Simulation summary

CsCrTe2 (space group R-3m); r2SCAN+rVV10; maximum local spin moment: 3.416 Bohr magnetons
VSiSb (space group P4/nmm), (100) slab, 8.8 Å thin film; HSE06; E_vac − E_F: 4.23 eV
ScIr2NiB (space group P4/mmm), neutral Ni-on-Ir antisite, 30-atom cell; PBEsol; near-Fermi-level density of states (DOS, window half-width ≈ 0.4 eV): 0.324 states/eV per atom
Ti2VO6 (space group C222); HISS; maximum local spin moment: 0.776 Bohr magnetons
SnGa4Pd3Ba2 (space group C222); HISS; near-Fermi-level density of states (DOS, window half-width ≈ 0.4 eV): 0.434 states/eV per atom
Ti2HfO (space group Cmmm), (100) slab, 4.6 Å thin film; HSE06; E_vac − E_F: 3.87 eV
Al3In2P2As3 (space group Imm2), (100) slab, 8.1 Å thin film; r2SCAN; surface energy γ: 0.75 J/m^2
Zn3V2O8 (space group Cmce), Au substituting for Zn (site 2 of 2), 1 in 6; HSE12; theoretical largest energy gap near the Fermi level: 2.378 eV; theoretical energy gap between occupied and unoccupied states: 2.378 eV; total spin moment m_s of the cell: 1 Bohr magnetons; maximum local spin moment: 0.578 Bohr magnetons [experimental value: undoped Zn3V2O8 (Cmce): band gap = 2.96 eV (powder, UV-vis absorption edge with integrating sphere)]